DFT results

Within r2SCAN, tetragonal caesium superoxide is found to have a lattice parameter a of 4.369 Å, a c of 7.241 Å, a mass density of 3.962 g/cm³ and an average nearest-neighbour interatomic distance of 1.871 Å. Measurements on CsO2 (I4/mmm) find a = 6.28 Å (tetragonal, powder X-ray diffraction) and a density of 3.77 g/cm³ (C11a).
BaYCu2O5 in P4/mmm, No. 123 (ε_biax = -1.5% in the (001) plane) was studied in r2SCAN, where its lattice parameter a equals 3.804 Å, its c equals 7.557 Å, its mass density equals 6.580 g/cm³, its average nearest-neighbour interatomic distance equals 2.075 Å, its minimum distance from Cu to its nearest neighbors equals 1.932 Å and its maximum first-shell bond length around copper equals 2.022 Å.
Within r2SCAN, Mg2Si (dimagnesium silicide) in Fm-3m, No. 225 is found to have a lattice parameter a of 6.338 Å, a mass density of 2.001 g/cm³ and an average nearest-neighbour interatomic distance of 2.745 Å. In experiments on Mg2Si (Fm-3m), a = 6.338 Å and the density is 1.95 g/cm³ (fluorite, calculated from lattice constant).
Pt5PdGe2Si in Amm2, No. 38 was studied in r2SCAN, where its lattice parameter a equals 3.624 Å, its length of lattice vector b equals 11.43 Å, its c equals 6.559 Å, its mass density equals 15.35 g/cm³, its average nearest-neighbour interatomic distance equals 2.487 Å and its minimum distance from Si to its nearest neighbors equals 2.500 Å.
GaBPAs in P3m1 (-0.8% biaxial strain in the (0001) plane) was studied in r2SCAN, where its lattice parameter a equals 3.554 Å, its c equals 6.089 Å, its mass density equals 4.648 g/cm³, its average nearest-neighbour interatomic distance equals 2.155 Å, its minimum distance from P to its nearest neighbors equals 2.138 Å and its maximum first-shell bond length around phosphorus equals 2.335 Å.
MnS (manganese monosulfide) in P63/mmc, No. 194 (at 2 GPa) was studied in PBEsol, where its lattice parameter a equals 3.163 Å, its c equals 5.690 Å, its mass density equals 5.860 g/cm³, its average nearest-neighbour interatomic distance equals 2.315 Å and its minimum distance from Mn to any other atom equals 2.315 Å. In the lab, MnS (cubic, Fm-3m) at ambient pressure shows a density of 3.99 g/cm³ (theoretical density).
Li2TiWO6 in R3, No. 146 was studied in PBEsol, where its lattice parameter a equals 5.069 Å, its c equals 14.09 Å, its mass density equals 5.427 g/cm³, its average nearest-neighbour interatomic distance equals 1.895 Å, its minimum distance from Li to its nearest neighbors equals 2.084 Å and its maximum first-shell bond length around lithium equals 2.252 Å.
Fe3NiB4 in Imm2, No. 44 (under uniaxial strain of -1% in the [001] direction) was studied in PBEsol, where its lattice parameter a equals 2.921 Å, its length of lattice vector b equals 2.921 Å, its c equals 14.52 Å, its mass density equals 7.226 g/cm³, its average nearest-neighbour interatomic distance equals 1.938 Å and its minimum distance from Ni to its nearest neighbors equals 2.073 Å.
CrNi3Tl2Se4 in P-4m2, No. 115 (under uniaxial strain of +1% in the [001] direction) was studied in PBE, where its lattice parameter a equals 3.906 Å, its c equals 14.24 Å, its mass density equals 7.280 g/cm³, its average nearest-neighbour interatomic distance equals 2.581 Å, its minimum distance from Cr to its nearest neighbors equals 2.422 Å and its maximum first-shell bond length around chromium equals 2.762 Å.
zinc-blende InAs in F-43m was studied in PBEsol, where its lattice parameter a equals 6.091 Å, its mass density equals 5.577 g/cm³, its average nearest-neighbour interatomic distance equals 2.638 Å and its minimum distance from In to any other atom equals 2.638 Å. Experiment gives it a = 6.058 Å (cubic) and a density of 5.66 g/cm³ (sphalerite).
Within PBEsol, TaTi3Si4 in Pmmm, No. 47 (under uniaxial strain of +1.5% in the [100] direction) is found to have a lattice parameter a of 3.607 Å, a length of lattice vector b of 4.301 Å, a c of 7.502 Å, a mass density of 6.232 g/cm³, an average nearest-neighbour interatomic distance of 2.594 Å and a minimum distance from Si to its nearest neighbors of 2.576 Å.
Ba2ZnSb2 in Ibam (-1% biaxial strain in the (001) plane) was studied in PBEsol, where its lattice parameter a equals 7.063 Å, its length of lattice vector b equals 13.91 Å, its c equals 6.940 Å, its mass density equals 5.687 g/cm³, its average nearest-neighbour interatomic distance equals 2.972 Å and its minimum distance from Zn to its nearest neighbors equals 2.749 Å. In experiments on Ba2ZnSb2 (Ibam), a = 7.192, b = 14.133, c = 6.96 Å (200 K, diffraction, on the paper's own axes).